First-principles data

crystal	symmetry	case	method	average volume per atom [A^3/atom]	experiment
orthorhombic RuTaCN	Amm2, No. 38	-	PET-OMat-S (machine-learned potential)	10.6	-
trigonal AgAuTe$_2$	P3m1, No. 156	-	revTPSS	29.6	-
hexagonal LuCuSi	P6$_3$mc, No. 186	-	PET-OMat-S (machine-learned potential)	17.3	LuCuSi (P63/mmc): volume 17.33 Å³/atom (diffraction)
orthorhombic Pt$_3$Au$_6$ZnHg$_2$	Cmm2, No. 35	-2% biaxial strain in the (100) plane	GGA-PBEsol	16.6	-
CaNiAgSi2	F222	-	HSE06 hybrid DFT	17.1	-
tetragonal Rb$_2$KTcO$_4$	I$\bar{4}$, No. 82	at 5 GPa	r2SCAN meta-GGA	17.7	-
tetragonal YNi$_2$Al	P4/mmm, No. 123	-	PET-OMat-S (machine-learned potential)	15.6	-
orthorhombic BaLi$_3$	Pmmm, No. 47	-	GGA-PBEsol	29.8	-
rhombohedral V$_3$Mo$_3$Sb$_2$	R32, No. 155	-	r2SCAN meta-GGA	15.6	-
rhombohedral In$_3$PO$_7$	R3m, No. 160	-	GGA-PBEsol	13.9	-
monoclinic Cd$_2$HgS$_2$Se	Cm, No. 8	-	PET-MAD-S 1.6 (machine-learned potential)	26.7	-
TiCu3	Pmmn	-0.5% uniaxial strain along [100]	PET-OMAD-S (machine-learned potential)	12.4	-
Heusler YPd$_2$Sn	-	at 2.5 GPa	HSE06 hybrid DFT	18.9	YPd2Sn (Fm-3m) at ambient pressure: volume 18.96 Å³/atom (diffraction)
β-tin	-	-3.6% uniaxial strain along [100]	optB86b-vdW	27.6	unstrained Sn (I41/amd): volume 27.05 Å³/atom (diffraction)
hexagonal V$_2$CSb	P6$_3$/mmc, No. 194	-	r2SCAN meta-GGA	13.5	-
cubic CoAl$_2$	Fm$\bar{3}$m, No. 225	-	GGA-PBEsol	14.7	-